First-principles data

With TPSS, we obtain for delta′-NbN (remark: doubtful: it includes the strain energy of another functional's geometry) an energy relative to the wurtzite structure of -462.5 meV/atom. With PBE, we obtain for HfSiO4 in P-42_1m, #113 (2.5 GPa) a hole mass (harmonic mean over directions) of 2.082 m_e. Calculations on intermetallic LaCuAl3 in I4mm, #107 with PBE yield a volume of 20 Å³ per atom. Calculations on intermetallic Ni5Pd3 in I4/mmm, #139 with MEAM (force field) yield a volume of 13 Å³ per atom. Calculations on the yttrium scandium gallium nitride YSc2GaN4 in P4/mmm, #123 with PBE yield an elastic Debye temperature of 685.9 K. With PBE, we obtain for TaZrSi2O8 in Amm2, #38 (1.5 GPa) a volume of 11 Å³ per atom. Calculations on α-W with r2SCAN yield a density of states within about 0.2 eV of the Fermi level of 0.395 states/eV per atom, a mean Fermi velocity of 8.559 10⁵ m/s, a shear modulus (Hill average) of 161.1 GPa, a Young's modulus (Hill average) of 413.8 GPa, an elastic constant C11 of 554.5 GPa and an elastic constant C12 of 202.5 GPa. When it is measured, the shear modulus is 161 GPa (polycrystal, 293 K), the Young's modulus is 400 GPa (bcc), the C11 is 501 GPa (cubic, single crystal, 293 K) and the C12 is 204.5 GPa (single crystal, 300 K, adiabatic). With r2SCAN, we obtain for Hf2ZrMoN4 in P4mm a density of states within about 0.2 eV of the Fermi level of 0.405 states/eV per atom. With PBEsol, we obtain for WSi3O8 in C2, #5 (uniaxial strain ∥ [001]: -2%) a longest distance from W to its first shell of neighbours of 1.872 Å and a mean transverse strain of 0.091 %. With MACE-MPA-0 (machine-learned potential), we obtain for the yttrium scandium aluminum nitride YSc3AlN5 in I4mm, #107 a lowest optical phonon at the zone centre (negative if imaginary) of -258.2 cm⁻¹. With RPBE, we obtain for the palladium nickel silicide PdNi7Si8 in Cm, #8 (biaxially strained by -3% in the (001) plane, cell otherwise fixed) a density of states within about 0.4 eV of the Fermi level of 0.273 states/eV per atom. With Tersoff (force field), we obtain for α-quartz SiO2 in P3_221, #154 ((0001) in-plane biaxial strain of -1%) a volume of 14 Å³ per atom. When unstrained SiO2 (P3221) is measured, the volume is 12.58 Å³/atom (298 K, diffraction). Calculations on the sodium bismuth niobium oxide Na2BiNbO6 in R-3, #148 (2 GPa) with r2SCAN yield a calculated smallest direct gap of 2.099 eV. With PBE, we obtain for gamma-Li3AsO4 ((001) in-plane biaxial strain of +0.75%) (remark: doubtful: the differences between the cells may be largely numerical noise or rounding) a mean electron mass of 0.62 electron masses. With LAK, we obtain for the cesium rubidium platinum sulfide CsRbPt3S4 in Cmmm, #65 (remark: doubtful: it includes the strain energy of another functional's geometry) an energy relative to the Fmm2 order of -0.104 meV/atom. With WC, we obtain for the indium gallium oxide InGaO3 in P6_3/mmc, #194 ((0001) in-plane biaxial strain of +1.6%) a calculated band gap of 1.1 eV. As measured, unstrained InGaO3 (β-Ga2O3 type, C2/m) has a band gap of 3.3 eV (approximate). Calculations on zinc-blende GaN in F-43m, #216 with GW (G0W0@LDA) yield a calculated band gap of 2.6 eV. As measured, it has a band gap of 3.3 eV (zincblende, 0 K). Calculations on BaCdPF in P4/nmm with PBEsol yield a calculated smallest direct gap of 1.046 eV. Calculations on the copper aluminum oxide CuAlO2 in P3m1, #156 with LDA yield an energy of formation of -1.9 eV per atom. With PBE, we obtain for B6P in R-3m (-0.5% uniaxial strain along [0001]) a lowest optical phonon at the zone centre (negative if imaginary) of 328.6 cm⁻¹, a mean electronic relative permittivity of 7.542, a long-wavelength refractive index (mean over directions) of 2.746 and a birefringence (extraordinary less ordinary index) of -0.005. In the lab, unstrained B6P (R-3m) shows a refractive index of 2.8 (at 589 nm, in the basal plane, 300 K). With PBEsol, we obtain for the calcium hafnium tin chloride Ca2Hf2SnCl5 in Immm, #71 a density of states within about 0.2 eV of the Fermi level of 0.321 states/eV per atom. With PBE, we obtain for AuPd9In2 in Cmmm (at 6 GPa) a lattice constant a of 5.612 Å, a lattice constant b of 16.82 Å, a lattice constant c of 3.987 Å, a density of 12.22 g/cm³, a mean distance to the nearest neighbour of 2.800 Å and a mean distance from the Pd site to its 12 nearest neighbours of 2.810 Å. Calculations on ordered In0.75Ga0.25N in Pm, #6 with GFN1-xTB (tight binding) yield a volume of 16 Å³ per atom. With optB88-vdW, we obtain for the niobium tantalum silicide NbTaSi in Ima2, #46 (remark: doubtful: it includes the strain energy of another functional's geometry) an energy of formation of -0.5 eV per atom.